Calculations on HgAlO2 (R-3m, no. 166) with optB88-vdW (remark: doubtful: it includes the strain energy of another functional's geometry) yield an energy of formation of -2.1 eV/atom.
With CHGNet 0.3.0 (machine-learned potential), we obtain for chromium (Im-3m, no. 229) a volume of 12 Å³/atom. As measured, it has a volume of 11.99 Å³/atom (diffraction).